Calculated properties

rhombohedral KGeP (No. 160); GGA-PBEsol; atomic volume: 24.7 Å^3/atom
tetragonal Cs2AlH5 (No. 123); GGA-PBEsol; atomic volume: 18.9 Å^3/atom
monoclinic NbCo3NiAg (No. 9); r²SCAN (remark: doubtful); total energy with respect to the R3m-ordered phase: 6.465 meV per atom
As3SeS2Cl3 (P1), P1 order with 53% unlike pairs; r²SCAN-L (remark: doubtful: it includes the strain energy of another functional's geometry); total energy with respect to the R3-ordered phase: -12.05 meV per atom
tetragonal Co2NiSn (No. 123), on the lattice of Co2NiGa; PBEsol+DMFT; maximum long-time d-shell magnetic moment in the paramagnetic phase: 0.640 μB; max. instantaneous d moment: 1.491 μB; ratio of the quasiparticle effective mass to the band mass: 1.990
CCl4 (Cmc21); PBEsol+D3; computed bandgap energy: 4.50 eV
SrMnTeO6 (P312); GGA-PBEsol; hole effective mass mh* harmonically averaged over directions: 3.686 m0; modulus of rigidity (Hill average): 50.52 GPa; E_VRH: 130.8 GPa; second-order elastic constant C11: 231.8 GPa; second-order elastic constant C12: 104.4 GPa; second-order elastic constant C13: 58.15 GPa
LiInO2 (R-3m); optPBE-vdW; computed bandgap energy: 1.85 eV; vs measured: LiInO2 (I41/amd): optical gap = 4.0 eV (from a Tauc plot, at an unstated temperature, by diffuse reflectance, on a powder)
orthorhombic ScSe3 (No. 63); LAK; D(E) averaged from about 0.2 eV below to about 0.2 eV above EF: 0.147 states/eV per atom
tetragonal PdNi2Cd (No. 123); r²SCAN; D(E) averaged from about 0.2 eV below to about 0.2 eV above EF: 0.727 states/eV per atom; mean Fermi velocity ⟨vF⟩: 3.741 10⁵ m/s; spin polarisation in the vicinity of the Fermi level: -62.56 %; modulus of rigidity (Hill average): 55.63 GPa; E_VRH: 149.3 GPa; second-order elastic constant C11: 207.6 GPa
GaB3N2P2, isolated sheet; HSE06; avg. NN distance rNN: 1.614 angstrom; z_max − z_min of the atomic positions: 3.384 angstrom; unit cell dimension a: 3.055 angstrom; length of lattice vector b: 5.246 angstrom; ⟨d⟩ from the Ga site to its 2 NNs: 1.849 angstrom
orthorhombic TiCoSi (No. 62), +1% uniaxial strain along [100]; CHGNet 0.3.0 (machine-learned potential); atomic volume: 13.2 Å^3/atom
Sc3Ti5N8 (R-3m), +1% uniaxial strain along [1-100]; GGA-PBEsol; D(E) averaged from about 0.4 eV below to about 0.4 eV above EF: 0.349 states/eV per atom; strain energy: 1.301 meV per atom; uniaxial normal stress (compression negative): 4.372 GPa
tetragonal Ba2ZrO2Se2 (No. 139); r²SCAN; atomic volume: 22.5 Å^3/atom
RuCu2O5 (I4mm), -0.8% biaxial strain in the (001) plane; rev-vdW-DF2; D(E) averaged from about 0.2 eV below to about 0.2 eV above EF: 0.231 states/eV per atom; strain energy: 1.439 meV per atom; mean in-plane stress (negative in compression): -1.695 GPa
tetragonal Fe3B2 (No. 127); r²SCAN; magnetic moment per atom: 1.37 μB per atom
monoclinic CaPb3Ge2O8 (No. 5), -1% uniaxial strain along [010]; r²SCAN; strain energy: 0.553 meV per atom; uniaxial normal stress (compression negative): -1.186 GPa
monoclinic Ni2BC (No. 6); r²SCAN; D(E) averaged from about 0.4 eV below to about 0.4 eV above EF: 0.470 states/eV per atom
GeSc2HfO6 (P-6m2), on the lattice of CdSc2HfO6; vdW-DF3-opt1; D(E) averaged from about 0.2 eV below to about 0.2 eV above EF: 0.111 states/eV per atom
rhombohedral Fe3Cu3C2 (No. 155); PET-OMat-S (machine-learned potential); atomic volume: 10.4 Å^3/atom
rhombohedral Hf2NiAl3 (No. 166); r²SCAN; unit cell dimension a: 5.215 angstrom; lattice parameter c: 12.30 angstrom; density: 8.542 g/cm3; avg. NN distance rNN: 2.680 angstrom
rhombohedral CaAlSbS (No. 160); r²SCAN; density: 2.996 g/cm3; avg. NN distance rNN: 2.514 angstrom; unit cell dimension a: 4.423 angstrom; lattice parameter c: 21.68 angstrom; ⟨d⟩ from the Ca site to its 4 NNs: 2.811 angstrom
hexagonal Ta4AuC2As (No. 187); PET-MAD-S 1.6 (machine-learned potential); second-order elastic constant C44: 111.4 GPa; isotropic Poisson ratio (VRH): 0.304; isotropic aggregate VP: 4.731 km/s; S-wave velocity of the polycrystalline material: 2.511 km/s; Debye temperature from elastic constants: 342.7 K
rhombohedral ZnInAsSe (No. 160), +1.5% biaxial strain in the (0001) plane; SCAN; computed bandgap energy: 0.44 eV